Crystal	Space group	System	measured	Method	Remark	Volume [Å³/atom]
wurtzite InN	-	-	volume 15.39 Å³/atom (diffraction)	DFT-PBE	-	16.1
CaCN$_2$	R-3m, rhombohedral	-	volume 14.54 Å³/atom (diffraction)	DFT (r2SCAN)	-	14.6
2H-SiC	-	wurtzite input cell	volume 10.34 Å³/atom (diffraction)	DFT (LDA)	-	10.1
HfZrS$_4$	P-1, triclinic	-	-	rev-vdW-DF2	doubtful: it relaxed to a cell whose proportions differ from the given one's by over 8%	22.2